DFT results

crystal, symmetry, case, method, remark, result, experiment
barium metastannate, R32, -, PBE+D3, -, electron effective mass 0.33 mₑ, "BaSnO3 (Pm-3m): electron mass = 0.4 m_e (film, 298 K, from thermopower versus carrier density, La-doped, thermopower modulation)"
AgCoSn, I4/mmm, -, PET-OMat-S (machine-learned potential), -, compression modulus 101 GPa, -
WMo3N4, P-3m1, -, PBE, without LO-TO splitting, highest phonon wavenumber at q = 0 (without LO–TO splitting) 581 cm^-1, -
Li2GaAlO4, C2/m, +1% (001) biaxial strain, r2SCAN, -, strain energy 1.251 meV/atom; mean in-plane stress σ∥ (positive = tensile) 2.813 GPa, -
EuAl2Si2, P-3m1, -, PBE, doubtful, average DOS within approximately ±0.2 eV of the Fermi level 0.644 states/eV per atom; degree of spin polarisation around EF 77.11 %, -
Pd3Cd3As2, Pm, -, PBEsol, -, mean first-shell distance at the As site 2.870 Å, -
SrCaAsI, Pmm2, -0.5% (001) biaxial strain, LAK, -, electron effective mass 0.32 mₑ, -
HfCo2, Fd-3m, 12 GPa, LDA, -, average DOS within approximately ±0.2 eV of the Fermi level 1.174 states/eV per atom, -
α-cristobalite-like carbon dioxide, -, uniaxial [001] strain of +1.5%, PBE, -, V/N 7.9 Å3/atom, "unstrained CO2 (Pa-3): volume = 14.82 Å³/atom (150 K, diffraction)"
NaLiBi2O6, R3, -, PBE, -, "calculated direct gap Eg,dir 1.407 eV", -
wurtzite ZnS, P63mc, +3% uniaxial strain along [1-100], HSE06@PBE, -, "calculated direct gap Eg,dir 3.080 eV", "unstrained ZnS (2H, P63mc): band gap = 3.91 eV (2 K, gap at Gamma)"
alpha-bismuth iron oxide, -, 15 GPa, r2SCAN, -, largest on-site spin moment 3.912 Bohr magnetons, "BiFeO3 (perovskite, R3c) at ambient pressure: ordered moment = 3.7 μB (for Fe, neutron diffraction)"
PbZnSeTe, P3m1, -, RPBE, -, hole effective mass (harmonic mean over directions) 0.494 mₑ, -
silicon(IV) oxide, P6_222, -2.4% (10-10) biaxial strain, PBE, -, "calculated direct gap Eg,dir 5.802 eV", "unstrained SiO2 (P42/mnm): optical gap = 8.75 eV (single crystal, 290 K, optical absorption threshold)"
Ba2PbHf3O9, P4/mmm, -, PBE, doubtful, hole effective mass (harmonic mean over directions) 1.711 mₑ, -
Ga2AlB2N5, Imm2, -2.4% (001) biaxial strain, rVV10, -, V/N 8.8 Å3/atom, -
BaSr2Sn3O9, P4/mmm, "+2.4% [110] uniaxial strain, lateral dimensions fixed", optB88-vdW, -, "calculated direct gap Eg,dir 1.448 eV", -
Fe3Co4PtPd4, Pmm2, -2.25% (010) biaxial strain, PBEsol, -, a-axis length 3.625 Å; cell parameter along the b axis 3.811 Å; unit-cell parameter c 10.73 Å; D_calc 11.47 g/cm3; average nearest-neighbor distance ⟨dNN⟩ 2.529 Å; smallest first-neighbour distance of palladium 2.493 Å, -
CaPbTi2O6, P4mm, 2.5 GPa, PBE, -, minimum optical phonon frequency ω_min at the Γ point (imaginary modes negative) 59.28 cm^-1; one-third of the trace of the high-frequency dielectric tensor 6.224; long-wavelength index of refraction (isotropic average) 2.495; refractive index difference ne − no -0.171, -
Ge2Sb2STe4, Cm, -, PBE, -, a-axis length 13.38 Å; cell parameter along the b axis 6.049 Å; unit-cell parameter c 9.573 Å; D_calc 5.553 g/cm3; average nearest-neighbor distance ⟨dNN⟩ 2.758 Å; β (conventional cell) 134.0 degrees, -
PbCd2S3, P1, -, PBE, "doubtful: the cells may differ in a second way, such as a distortion that only some of them made, so their differences needn't come from the stated change", ΔE vs. Imm2 order 10.15 meV/atom, -
CsCl-type LiPd, -, -, r2SCAN, -, ΔHf -0.39 eV atom⁻¹, -
LiNiO2, Fddd, -, PBEsol, -, V/N 8.3 Å3/atom, -
Li2In2SSe3, C2, -, LDA, -, electron effective mass 0.21 mₑ, -